Task: estimate the DFT (LDA) result for neutral interstitial Sc (Sc<sub>i</sub>) in ordered Y<sub>3</sub>Sc<sub>0.5</sub>In<sub>0.5</sub>N<sub>4</sub> (space group P2/m) (32 atoms per supercell, pure elements as reference) (remark: doubtful: it includes the strain energy of another functional's geometry).
Answer: E<sub>f</sub> 2.76 eV

Task: estimate the DFT (PBEsol) result for a Bi substitutional on Hf (Bi<sub>Hf</sub>) in orthorhombic perovskite strontium hafnate (space group Pnma) (1 of 8 replaced).
Answer: theoretical maximum gap around the Fermi energy 2.136 eV and theoretical electronic gap between occupied and empty levels 0.000 eV
Experiment gives SrHfO3 (Pnma) a band gap of 6.1 eV (film, spectroscopic ellipsometry).